PET-OMat-S (machine-learned potential) predicts that VCrB2 [C2/m, no. 12] ((4,4) superlattice) has a formation energy from the elements of -0.68 eV/atom.
vdW-DF-C09 predicts that NiPdAl [P4/nbm] (2 + 2 superlattice) has an electronic density of states near the Fermi level (within about 0.4 eV) of 0.573 states/eV per atom.
DFT-LDA gives PdTe2 [P-3m1] a volume per atom of 23.5 A^3/atom. When it is measured, the volume is 23.90 Å³/atom (113 K, diffraction).
LAK gives VSnO4 [Cmmm, no. 65] ((1,1) superlattice) (remark: doubtful: it includes the strain energy of another functional's geometry) a formation energy from the elements of -2.35 eV/atom.